Calculated properties

thortveitite-type yttrium disilicate, uniaxial strain ∥ [001]: -0.8% / MACE-MPA-0 (machine-learned potential) / volume per atom 13 Å³/atom; vs expt.: unstrained Y2Si2O7 (C2/m): volume 12.92 Å³/atom (280 K, diffraction)
BaCu2As2 [I4/mmm] / DFT (r2SCAN) / density of states within about 0.2 eV of the Fermi energy 0.441 states/eV per atom
trigonal PbSiCSn [#156] / MS2 (remark: doubtful: it includes the strain energy of another functional's geometry) / ΔH_f 0.4 eV per atom
Pb2WTeO8 [I-4] / LAK / average electron effective mass 1.34 m₀